First-principles data

r²SCAN+D3(BJ) predicts that Sn3Si2GeO12 (space group P1) (remark: doubtful: it includes the strain energy of another functional's geometry) has a ΔE_f of -2.0 eV/atom. revPBE+D3(BJ) predicts that the (111) surface of vacancy-ordered double perovskite Rb2SnBr6 (space group Fm-3m) (19.1 Å film) has an electron affinity χ of 4.8 eV. LDA gives the (11-20) surface of Al2PAs (space group R3m) (5.9 Å film) (remark: doubtful: it includes the strain energy of another functional's geometry) an E_surf of 1.1 J/m². PET-OMAD-S (machine-learned potential) gives a (11-20)-oriented surface of rhombohedral AuGaPAs (space group R3m) (7.8 Å film) an E_surf of 0.5 J/m². MACE-MPA-0+D3(BJ) (machine-learned potential) predicts that orthorhombic HfSiO4 (space group Ima2) has a ΔE_f of -3.1 eV/atom. Experiment gives HfSiO4 (hafnon (zircon structure), I41/amd) a formation enthalpy of -2050.6 kJ/mol, or -3.5422 eV/atom (298 K, drop solution calorimetry). LDA predicts that a neutral H interstitial in Cr2CGe MAX phase (space group P63/mmc) (32-atom cell) has a N(E) within ~0.4 eV of E_F of 0.951 states/eV per atom. PBEsol predicts that a neutral Al-on-Cu antisite in CoCuAl2 (space group P4/mmm) (32-atom cell) has a N(E) within ~0.4 eV of E_F of 0.407 states/eV per atom, a spin polarization near E_F of -2.35 %, a total spin moment per cell of 2.315 μ_B and a maximum site-projected spin moment of 0.335 μ_B. PBEsol predicts that a neutral Ba vacancy in Ba2NbTiO6 (space group P4/mmm) (30-atom cell) has a mean outward displacement of first-shell atoms from the defect site of 0.039 angstrom and a maximum host-atom displacement of 0.164 angstrom. HSE06 predicts that the neutral Cl(i) defect in hexagonal BiTeCl (space group P63mc) (under +1.6% of biaxial strain in the (0001) plane (on the ordered crystal's own axes), 24-atom cell) (remark: doubtful) has a theoretical max. energy gap near E_F of 0.894 eV, a total spin moment per cell of 0.500 μ_B and a maximum site-projected spin moment of 0.081 μ_B. In the lab, undoped BiTeCl (polar hexagonal layered, P63mc) shows a band gap of 0.7 eV (optical spectroscopy). PET-MAD-S 1.6 (machine-learned potential) predicts that a (001)-oriented surface of rock-salt InAs (space group Fm-3m) (11.3 Å film) has an E_surf of 0.4 J/m². When InAs (F-43m) is measured, the surface energy is 0.43 J/m² (single crystal, (110) face, indentation). r²SCAN+D3(BJ) predicts that monoclinic Mo2S3Se (space group Pm) has a unit-cell edge length a of 5.544 angstrom, a unit-cell edge length b of 3.204 angstrom and a lattice parameter c of 6.524 angstrom. LDA predicts that a (100)-oriented surface of monoclinic Sc5AlN6 (space group C2/m) (13.4 Å film) (remark: doubtful: it includes the strain energy of another functional's geometry) has an E_surf of 1.4 J/m². PBE+D3(BJ) gives the As(Se) defect in trigonal InGa3SeS3 (space group P3m1) (1 in 4) (remark: doubtful: the moment doesn't fit the electron count, so bands are partly filled on this k-mesh) a total spin moment per cell of 0.556 μ_B and a maximum site-projected spin moment of 0.069 μ_B. PET-OMat-S (machine-learned potential) predicts that a (100)-oriented surface of orthorhombic Ni2InBi (space group Pmn21) (8.1 Å film) has an E_surf of 0.8 J/m². RPBE gives a (101)-oriented surface of L1₀-ordered AgAu (9.6 Å film) a N(E) within ~0.2 eV of E_F of 0.302 states/eV per atom. PBEsol predicts that the (11-20) surface of NaInSe2 (space group R-3m) (4.0 Å film) has a mean nearest-neighbour (NN) spacing of 2.668 angstrom, a distance between the top and bottom atomic planes of the slab of 2.493 angstrom and a closest atom–atom distance of 2.596 angstrom.